DFT results

Calculations on Co2Ge2La (I4/mmm, no. 139) with mBEEF (remark: doubtful: it includes the strain energy of another functional's geometry) yield an E_form of -0.61 eV/atom. Calculations on chalcopyrite Ga0.5Al0.5N ((100) biaxial strain, ε = +1.6%) with CHGNet 0.3.0+D3(BJ) (machine-learned potential) yield a V/N of 11.0 Å³ per atom. Calculations on GaH5Rb2 (I4mm, no. 107) with HISS yield a calculated Eg of 2.82 eV. Calculations on Ti3Y (Cmcm, no. 63) (cell parameters taken from ScTi3) with r²SCAN yield an electronic density of states near the Fermi level (within about 0.2 eV) of 0.862 states/eV per atom. Calculations on CaCd2P2 (P-3m1, no. 164) with LDA yield a calculated Eg (direct) of 0.652 eV. When CaCd2P2 (P-3m1) is measured, the band gap is 1.58 eV (powder, photoluminescence). With LDA, we obtain for AgAlAu2 (Cmmm, no. 65) a calculated Eg of 0.00 eV. Calculations on AlHf4N4 (I4/m, no. 87) (cell parameters taken from ScHf4N4) with HISS yield a calculated Eg of 0.00 eV. With MS-B86bl, we obtain for MoNi (P4/nmm) an electronic density of states near the Fermi level (within about 0.2 eV) of 1.142 states/eV per atom and a mean Fermi velocity ⟨vF⟩ of 2.170 10⁵ m/s. Calculations on AlMoW4 (P4/mmm, no. 123) with GGA-PBEsol (remark: without LO-TO splitting) yield a highest-frequency Γ mode without LO–TO splitting of 313 cm^-1. With TASK, we obtain for Ti (P6/mmm, no. 191) (uniaxial strain ε = -0.75% along [0001]) an electronic density of states near the Fermi level (within about 0.2 eV) of 0.697 states/eV per atom and a mean Fermi velocity ⟨vF⟩ of 2.299 10⁵ m/s. Calculations on WTi2MoC4 (R3m) with GGA-PBEsol yield a V/N of 10.0 Å³ per atom. With GGA-PBEsol, we obtain for tetragonal CaO4W (+2.25% shear deformation between [001] and [110]) (remark: without LO-TO splitting) a highest-frequency Γ mode without LO–TO splitting of 906 cm^-1. As measured, unstrained CaO4W (I41/a) has a highest zone-centre phonon of 910 cm⁻¹ (spontaneous Raman). With r²SCAN+D3(BJ), we obtain for chalcopyrite N2SnZn ((001) biaxial strain, ε = +1%) a strain energy of 1.378 meV atom⁻¹ and a half-trace of the in-plane stress tensor (compression negative) of 1.636 GPa. Calculations on zinc-blende CdSe (uniaxial strain ε = +1.5% along [110]) with bond-order (force field) yield a strain energy of 1.031 meV atom⁻¹ and a longitudinal stress in uniaxial tension (+) or compression (−) of 0.794 GPa. With SOGGA, we obtain for CuGe2La2Pd (P-6m2, no. 187) a V/N of 21.6 Å³ per atom. Calculations on ordered Sc0.5In0.25Al0.25N (Pm, no. 6) with PET-OMAD-S (machine-learned potential) (remark: without LO-TO splitting) yield a highest-frequency Γ mode without LO–TO splitting of 661 cm^-1. With GGA-PBEsol, we obtain for Ba3Bi4Cu2Mg2 (P-3m1, no. 164) (remark: without LO-TO splitting) a highest-frequency Γ mode without LO–TO splitting of 231 cm^-1. With optB88-vdW, we obtain for Ag2Se2Sr (P-3m1, no. 164) a V/N of 25.4 Å³ per atom. With GGA-PBEsol, we obtain for AlGeTi4 (I422, no. 97) (remark: without LO-TO splitting) a highest-frequency Γ mode without LO–TO splitting of 424 cm^-1. Calculations on Ga3Ir2Mg3Rh (P-62m, no. 189) with LDA yield a calculated Eg of 0.00 eV. With LAK, we obtain for GeHgSb2 (R-3m, no. 166) an E_form of 0.34 eV/atom. Calculations on ordered Mg0.25Cd0.75 (Pm-3m, no. 221) with vdW-DF3-opt2 yield an electronic density of states near the Fermi level (within about 0.2 eV) of 0.376 states/eV per atom and a mean Fermi velocity ⟨vF⟩ of 12.55 10⁵ m/s. With GGA-PBEsol, we obtain for W2VSi2 (P4/mbm) a V/N of 13.8 Å³ per atom. Calculations on Hf2Ir (I4/mcm, no. 140) with LDA yield an electronic density of states near the Fermi level (within about 0.2 eV) of 0.912 states/eV per atom. With vdW-DF, we obtain for Cd2O4Zr (Imma, no. 74) an electron band mass of 0.30 mₑ. With HSE, we obtain for GeSi3 (R3m) (+0.8% biaxial strain in the (0001) plane) a calculated Eg of 1.08 eV. Calculations on H6LaNaRu (F-43m, no. 216) with r²SCAN yield a static relative permittivity of 11.9. Calculations on As2MgSi (Pna21, no. 33) with HSE yield a calculated Eg (direct) of 2.306 eV. Measurements on As2MgSi (I-42d) find an optical gap of 1.83 eV (at an unstated temperature). Calculations on ordered Cd0.75Zn0.25O (Pm, no. 6) with r²SCAN (remark: without LO-TO splitting) yield a highest-frequency Γ mode without LO–TO splitting of 511 cm^-1. With GGA-PBEsol, we obtain for Cu4PbSe6Sn (Cm, no. 8) an electronic density of states near the Fermi level (within about 0.4 eV) of 0.390 states/eV per atom, a Voigt–Reuss–Hill shear modulus of 18.97 GPa, an E_VRH of 51.72 GPa, an isotropic Poisson ratio (VRH) of 0.363, a polycrystalline longitudinal sound velocity of 3.751 km s⁻¹ and an isotropic aggregate VS of 1.740 km s⁻¹. With HSE, we obtain for P2Ru2Yb (I4/mmm, no. 139) an E_form of -1.10 eV/atom. Calculations on Cd3Cu2FeO6 (C2/m, no. 12) with GGA-PBEsol yield a net spin moment of 0.29 μB per atom.